## LaCuSi [P63/mmc]
r2SCAN results
atomic volume: 21 Å3/atom
experiment: volume 21.41 Å³/atom (diffraction)

## TlBa2BiS4 [Cm]
r2SCAN+rVV10 results
atomic volume: 30 Å3/atom

## LaW3O9 [P4/mmm]
r2SCAN results
atomic volume: 14 Å3/atom

## NaCdP [P63/mmc]
r2SCAN results
atomic volume: 23 Å3/atom